Computed values

| Crystal | Space group | Case | Theory | Remark | Result | experiment |
|---|---|---|---|---|---|---|
| Ni3Co4Fe | P-4m2 | - | DFT (PBE) | doubtful: it includes the strain energy of another functional's geometry | formation energy 0.0 eV atom⁻¹ | - |
| ordered Ga0.75Al0.25N | P-43m | +1% uniaxial strain along [111] | HSE06@PBE | - | theoretical band-gap energy 3.6 eV | Ga0.75Al0.25N (alloy): optical gap = 4.2 eV (film, nanostructure, 10 K, approximate absorption edge, waveguide layer in GaN quantum dot heterostructure, photoluminescence excitation) |
| MoCo2 | Fd-3m | -1.2% biaxial strain in the (001) plane | DFT (PBEsol) | - | theoretical band-gap energy 0.0 eV | - |
| Zr2HfSiO8 | C222 | - | MACE-MPA-0+D3(BJ) (machine-learned potential) | - | volume per atom 13 Å³ per atom | - |
| PbZrSr2O6 | P4/mmm | - | SevenNet-l3i5 (machine-learned potential) | - | formation energy -2.4 eV atom⁻¹ | - |
| ReMoP2 | P-3m1 | - | SevenNet-l3i5 (machine-learned potential) | - | Hill shear modulus 64.75 GPa; aggregate Young's modulus Y (VRH) 176.2 GPa; elastic stiffness coefficient c11 235.8 GPa; elastic stiffness coefficient c12 163.5 GPa; elastic stiffness coefficient c13 258.8 GPa; elastic stiffness coefficient c33 433.2 GPa | - |
| RuNiAl2 | Fm-3m | - | DFT (r2SCAN) | - | volume per atom 12 Å³ per atom | - |
| Cd3SeTe2 | Imm2 | +3.6% shear strain between [010] and [100] | DFT (PBEsol) | - | ⟨dNN⟩ 2.690 Å; smallest first-neighbour distance of cadmium 2.634 Å; maximum first-shell Cd–neighbour separation r_max 2.803 Å | - |
| Zr2Mg3O7 | Cmc2_1 | - | SevenNet-0 (machine-learned potential) | - | frequency of the lowest Γ-point optical mode (negative values denote imaginary frequencies) 31.30 cm-1 | - |
| ZnPd2Ti | P4/mmm | +3% biaxial strain in the (001) plane | PET-OMAD-S (machine-learned potential) | - | E_strained − E_unstrained 16.62 meV/atom; half-trace of the in-plane stress tensor (compression negative) 6.358 GPa | - |
| RuPbAs2 | R3m | - | DFT (PBEsol) | - | formation energy 0.3 eV atom⁻¹ | - |
| VLi4O4F | Cc | - | PBE+U | - | unit-cell edge length a 6.034 Å; b 8.554 Å; lattice constant c 8.921 Å; conventional unit cell angle β 90.40 ° | - |
| VTiO4 | I-4m2 | +1.5% biaxial strain in the (001) plane | DFT (LDA) | - | near-Fermi-level density of states (DOS, window half-width ≈ 0.2 eV) 0.523 states/eV per atom; spin polarization P close to the Fermi level 79.56 %; largest atomic spin magnetic moment 0.728 Bohr magnetons; E_strained − E_unstrained 4.946 meV/atom; half-trace of the in-plane stress tensor (compression negative) 5.178 GPa | - |
| V2CrNbTa2C4 | Pm | - | DFT (PBE) | - | formation energy -0.5 eV atom⁻¹ | - |
| Au | Im-3m | - | DFT (LDA) | doubtful | volume per atom 17 Å³ per atom | Au (Fm-3m): volume = 16.96 Å³/atom (diffraction) |
| CaAl2Si2 | P-3m1 | +2% biaxial strain in the (0001) plane | SevenNet-0 (machine-learned potential) | - | frequency of the lowest Γ-point optical mode (negative values denote imaginary frequencies) 82.19 cm-1 | - |
| InGaPSb | P3m1 | +2.4% biaxial strain in the (0001) plane, other dimensions held | PBE+D3(BJ) | - | E_strained − E_unstrained 12.28 meV/atom; half-trace of the in-plane stress tensor (compression negative) 3.081 GPa | - |
| P2TaNbO8 | I-4m2 | on the lattice of B2TaNbO8 | DFT (LDA) | - | near-Fermi-level density of states (DOS, window half-width ≈ 0.4 eV) 0.390 states/eV per atom | - |
| WNbSe4 | P-6m2 | - | rVV10 | - | near-Fermi-level density of states (DOS, window half-width ≈ 0.2 eV) 0.488 states/eV per atom | - |
| AlIn3B2N6 | P31m | - | PET-OMat-S (machine-learned potential) | - | volume per atom 11 Å³ per atom | - |
| Bi3Ga2In | I-4m2 | - | DFT (PBE) | - | near-Fermi-level density of states (DOS, window half-width ≈ 0.2 eV) 0.141 states/eV per atom | - |
| PtTiS4 | P3m1 | - | PBE+D3(BJ) | doubtful | elastic stiffness coefficient c44 12.54 GPa; Hill-averaged Poisson ratio 0.246 | - |
| AlTaO4 (aluminum tantalate) | Cmmm | - | PET-OMAD-S (machine-learned potential) | - | volume per atom 10 Å³ per atom | AlTaO4 (C2/m): volume = 11.73 Å³/atom (diffraction) |
| CrSe2 (chromium diselenide) | - | 2D form | DFT (PBEsol) | not the ground state | near-Fermi-level density of states (DOS, window half-width ≈ 0.2 eV) 0.840 states/eV per atom; spin polarization P close to the Fermi level 88.11 %; largest atomic spin magnetic moment 2.276 Bohr magnetons | - |
| ordered K0.5Na0.5I | R-3m | +1.5% biaxial strain in the (0001) plane | DFT (PBEsol) | - | volume per atom 38 Å³ per atom | - |
| ZrO2 (zirconia) | Pbca | - | HSEsol | - | theoretical smallest valence-to-conduction band gap at the same k-point 5.322 eV | ZrO2 (monoclinic, P21/c): smallest direct gap = 5.3 eV (electron energy loss spectroscopy) |
| MoAsBr | P-6m2 | - | rVV10 | - | elastic stiffness coefficient c33 52.60 GPa; elastic stiffness coefficient c44 13.43 GPa | - |
| MoSiC2 | P3m1 | +1.5% biaxial strain in the (0001) plane, other dimensions held | PET-OMat-S (machine-learned potential) | - | E_strained − E_unstrained 6.964 meV/atom; half-trace of the in-plane stress tensor (compression negative) 6.163 GPa | - |
| GeSi5 | Imm2 | - | PET-OMat-S (machine-learned potential) | - | volume per atom 21 Å³ per atom | - |
| tetragonal double perovskite GaSr2SbO6 | - | - | DFT (PBEsol) | - | volume per atom 12 Å³ per atom | - |
| MnCuZnAl | P4mm | +1.12% shear strain between [100] and [001] | DFT (PBE) | - | theoretical band-gap energy 0.0 eV | - |
| Ta2NaKSe6 | P4/mmm | - | hybrid DFT (HSE06) | - | theoretical band-gap energy 0.0 eV | - |